{"compound": "HfZrO₄", "space_group": "P4̄m2, no. 115", "system": "under 3 GPa pressure", "method": "PBE", "computed Eg^dir [eV]": 4.362}
{"compound": "VO₂", "space_group": "I4/m, no. 87", "system": "under 10 GPa pressure", "method": "PBE", "net magnetization [μB per atom]": 0.33}
{"compound": "6H-SiC", "space_group": "P6₃mc, no. 186", "system": "P63mc symmetry prior to optimization", "measured": "formation enthalpy -65.2 kJ/mol (6H, 298 K)", "method": "PET-OMat-S (machine-learned potential)", "formation energy per atom [eV/atom]": -0.26}
{"compound": "ZnCdSc₄Se₈", "space_group": "C2, no. 5", "method": "PET-MAD-S 1.6 (machine-learned potential)", "shear modulus (VRH average) [GPa]": 9.98, "Hill Young's modulus EH [GPa]": 26.62, "Poisson's ratio (Hill)": 0.333, "longitudinal sound speed in the polycrystalline material [km s⁻¹]": 3.138, "polycrystalline transverse sound velocity [km s⁻¹]": 1.569, "Debye characteristic temperature from elastic data [K]": 170.7}
{"compound": "CuSn₃O₄", "space_group": "P4mm, no. 99", "system": "biaxial ε∥ = +1.5%, (100) plane", "method": "rev-vdW-DF2", "unit cell dimension c [Å]": 9.200, "density ρ [g/cm^3]": 5.884, "average nearest-neighbor distance ⟨dNN⟩ [Å]": 2.133, "distance from copper to the closest atom in its first coordination shell [Å]": 1.937, "longest Cu bond length in the first coordination shell [Å]": 1.979, "perpendicular strain ε⊥ along the (100) normal [%]": -1.106}
{"compound": "ZrN", "space_group": "P63/mmc", "measured": "ZrN (Fm-3m): volume 11.99 Å³/atom (diffraction)", "method": "PBEsol", "V/N [Å^3/atom]": 11.8}
{"compound": "T2-V₅B₂Si", "system": "+3% strain applied along the [110] axis", "measured": "unstrained V5B2Si (I4/mcm): volume 11.38 Å³/atom (diffraction)", "method": "r2SCAN", "V/N [Å^3/atom]": 11.3}
{"compound": "Sr2MgWO6", "space_group": "I4/m", "system": "-0.5% uniaxial strain along [001]", "method": "LDA", "me* [m_0]": 1.10}
{"compound": "Sn₅S₄Se", "space_group": "Immm, no. 71", "method": "r2SCAN", "remark": "doubtful: it includes the strain energy of another functional's geometry", "formation energy per atom [eV/atom]": -0.39}
{"compound": "L10 PdZn", "system": "-1.6% strain applied along the [001] axis", "method": "PET-MAD-S 1.6 (machine-learned potential)", "wavenumber of the lowest-lying optical phonon at the Brillouin zone centre (negative if imaginary) [cm-1]": 182.2}
{"compound": "MnNbAs₂", "space_group": "P3̄m1, no. 164", "method": "r2SCAN", "net magnetization [μB per atom]": 0.74}
{"compound": "HfSnGe₂O₈", "space_group": "Cmm2, no. 35", "system": "biaxial ε∥ = +0.75%, (001) plane", "method": "PBEsol", "computed band gap [eV]": 1.71}
{"compound": "ZrO₂", "space_group": "Pbcn, no. 60", "measured": "ZrO2 (phase not stated): band gap 5.8 eV (gate oxide)", "method": "RPBE", "computed band gap [eV]": 4.39}
{"compound": "Sr₂ZrTiO₆", "space_group": "P4/mcc, no. 124", "system": "biaxial ε∥ = +3%, (001) plane", "method": "PBEsol", "unit-cell edge length a [Å]": 5.774, "unit cell dimension c [Å]": 8.013, "density ρ [g/cm^3]": 5.102, "average nearest-neighbor distance ⟨dNN⟩ [Å]": 2.133, "distance from strontium to the closest atom in its first coordination shell [Å]": 2.659, "longest Sr bond length in the first coordination shell [Å]": 3.077}
{"compound": "Nb", "space_group": "Fm-3m", "measured": "Nb (Im-3m): volume 18.07 Å³/atom (diffraction)", "method": "SevenNet-0 (machine-learned potential)", "V/N [Å^3/atom]": 18.9}
{"compound": "Ge₃Si₃N₈", "space_group": "Pm, no. 6", "method": "HSE06@PBE", "computed Eg^dir [eV]": 4.970}
{"compound": "Ga₃AlO₆", "space_group": "R3, no. 146", "method": "SevenNet-0 (machine-learned potential)", "V/N [Å^3/atom]": 9.7}
{"compound": "Ti₂NF₂I", "space_group": "Pmmm, no. 47", "method": "SevenNet-0 (machine-learned potential)", "V/N [Å^3/atom]": 15.8}
{"compound": "Pd₈Ge₃Si", "space_group": "Pmm2, no. 25", "system": "under 4 GPa pressure", "method": "PBEsol", "V/N [Å^3/atom]": 14.1}
{"compound": "HfZrN2", "space_group": "P4/mmm", "method": "vdW-DF", "wavenumber of the lowest-lying optical phonon at the Brillouin zone centre (negative if imaginary) [cm-1]": 162.9}
{"compound": "HfC", "space_group": "P6₃mc, no. 186", "method": "LDA", "V/N [Å^3/atom]": 13.7}
{"compound": "SrGe₂O₅", "space_group": "P1̄, no. 2", "method": "rigid-ion Morse (force field)", "remark": "doubtful; without LO-TO splitting", "maximum zone-center phonon frequency (no LO-TO splitting) [cm-1]": 895}
{"compound": "HfS2", "space_group": "P63/mmc", "method": "PBE+D3(BJ)", "V/N [Å^3/atom]": 21.4}
{"compound": "CaCuV4O12", "space_group": "P-1", "system": "+1.5% biaxial strain in the (001) plane, other dimensions held", "method": "PET-OMat-S (machine-learned potential)", "E_strained − E_unstrained [meV/atom]": 1.777, "mean in-plane stress σ∥ (positive = tensile) [GPa]": 1.253}